Computed values

Within PET-OMAD-S (machine-learned potential), LaSi2TaO8 (I-4m2) is found to have a V/N of 11.8 A^3/atom.
Within MACE-MPA-0 (machine-learned potential), Sn$_{4}$Se$_{7}$S (R3m, No. 160) is found to have a transverse wave speed c$_{T}$ in a polycrystalline solid of 1.911 km s⁻¹ and a Debye temperature from elastic constants of 209.6 K.
Within PET-OMat-S (machine-learned potential), BaCaMgTe$_{3}$ (Cmcm, No. 63) (+3% (100) biaxial strain) is found to have a V/N of 37.0 A^3/atom.
tetragonal Ca1 N1 O2 Ta1 (P4mm, no. 99) was studied in SevenNet-l3i5 (machine-learned potential), where its lowest zone-center optical phonon frequency (negative if imaginary) equals 82.27 cm^-1.
Within PET-MAD-S 1.6 (machine-learned potential), NaAgYInI$_{6}$ (R3, No. 146) (-1% (0001) biaxial strain) is found to have a strain-induced change in total energy of 0.557 meV per atom and a mean in-plane normal stress in the tension-positive convention of -0.229 GPa.
Within PBEsol, SrHfO3 (C2/m) (remark: without LO-TO splitting) is found to have a highest-frequency Γ mode without LO–TO splitting of 650 cm^-1.
Within HSE06, SnGe$_{3}$O$_{8}$ (Immm, No. 71) is found to have a calculated minimum direct band gap of 3.278 eV.
CdZn$_{2}$S$_{3}$ (I-4m2, No. 119) was studied in HSE06, where its calculated minimum direct band gap equals 2.778 eV.
Within r2SCAN, Ba2Ca2ZnCdS6 (Amm2) is found to have a hole eff. mass (directional harmonic avg.) of 0.657 m0 and a largest normal-mode wavenumber at the simulation cell's Brillouin-zone center of 317.1 cm^-1.
Within r²SCAN+SOC, BaLaZn$_{3}$In (P3m1, No. 156) is found to have a V/N of 27.2 A^3/atom.
BaCaSbBr (R-3m, No. 166) was studied in TPSS, where its electron effective mass m* equals 0.66 m0.
W$_{2}$MnRu (Fm-3m, No. 225) was studied in r²SCAN+SOC, where its electronic DOS in a window of about ±0.2 eV centered on the Fermi energy equals 1.013 states/eV per atom, its max. atomic spin moment m$_{s}$ equals 2.491 μB and its largest orbital moment magnitude on any atom equals 0.049 μB.
LiHfPtTl (F-43m, No. 216) was studied in PBEsol (remark: without LO-TO splitting), where its highest-frequency Γ mode without LO–TO splitting equals 358 cm^-1.
Lu10PN (P2/m) was studied in r2SCAN, where its bulk modulus equals 54 GPa.
Within PBEsol, LuSc$_{2}$S$_{3}$ (P-3m1, No. 164) is found to have a V/N of 17.6 A^3/atom.
Within HSE06, alpha-GeTe (remark: without LO-TO splitting) is found to have a highest-frequency Γ mode without LO–TO splitting of 156 cm^-1. Experiment gives it a highest zone-centre phonon of 123 cm⁻¹ (Raman).
Within PBEsol, In$_{3}$Sb$_{2}$ (P-3m1, No. 164) is found to have a V/N of 29.6 A^3/atom.
Within PBEsol, Sr$_{2}$HfZrO$_{6}$ (I4/m, No. 87) is found to have a formation energy from the elements of -3.39 eV/atom.
Within HSE06, Li2CdTi6C3 (Cm) is found to have a DOS spin polarization near E$_{F}$ of -30.59 %, a max. atomic spin moment m$_{s}$ of 0.125 μB and an E$_{mix}$ (ref. LiTi$_{2}$C and CdTi$_{2}$C, both R3m) of -35.66 meV per atom.
TiGaN$_{2}$ (P4/mmm, No. 123) was studied in r2SCAN, where its V/N equals 9.7 A^3/atom.
Within HSE06, HfNbZnIn (P4mm, No. 99) is found to have a V/N of 18.6 A^3/atom.
Ge4Sn2SeTe5 (P3m1) was studied in HSE06, where its calculated energy band gap equals 0.64 eV.
Within MS0, TaRu$_{4}$Al$_{3}$ (P4/mmm, No. 123) is found to have an electronic DOS in a window of about ±0.2 eV centered on the Fermi energy of 0.498 states/eV per atom.
Ba$_{2}$Ca$_{2}$Au$_{4}$As$_{3}$P (Cm, No. 8) (pressurized to 2 GPa) was studied in r2SCAN, where its d$_{max}$ from Ca to its first coordination shell equals 3.240 Å and its volumetric strain equals -3.067 %.
Within SevenNet-l3i5 (machine-learned potential), Pt$_{4}$AuCuSn$_{2}$ (Amm2, No. 38) is found to have a V/N of 17.3 A^3/atom.
Within HSE06, MgBeSe$_{2}$ (Cm, No. 8) (remark: doubtful) is found to have an electron effective mass m* of 0.42 m0.
Mg6Se5S (P-62m) was studied in LDA (remark: doubtful: it includes the strain energy of another functional's geometry), where its formation energy from the elements equals -1.32 eV/atom.
Cs3Rb2AgSb2 (R-3m) was studied in SevenNet-0+D3(BJ) (machine-learned potential), where its second-order elastic constant C$_{44}$ equals 5.38 GPa, its Poisson's ratio (Hill) equals 0.302, its polycrystalline longitudinal sound velocity equals 2.334 km s⁻¹, its transverse wave speed c$_{T}$ in a polycrystalline solid equals 1.243 km s⁻¹ and its Debye temperature from elastic constants equals 118.0 K.
Within SevenNet-0 (machine-learned potential), Ca$_{2}$Li$_{2}$SeTeF$_{2}$ (P4mm, No. 99) (remark: without LO-TO splitting) is found to have a highest-frequency Γ mode without LO–TO splitting of 376 cm^-1.
Within PBEsol, LaYMo2N6 (Pm) (+1.2% uniaxial strain along [001]) is found to have a strain-induced change in total energy of 0.745 meV per atom and a uniaxial stress (+ tensile, − compressive) of 1.249 GPa.
Rb$_{2}$CrBr$_{4}$ (I4/mmm, No. 139) was studied in PBEsol, where its formation energy from the elements equals -1.40 eV/atom.
In$_{2}$AlGaS$_{4}$ (I-42m, No. 121) was studied in r2SCAN, where its V/N equals 22.9 A^3/atom.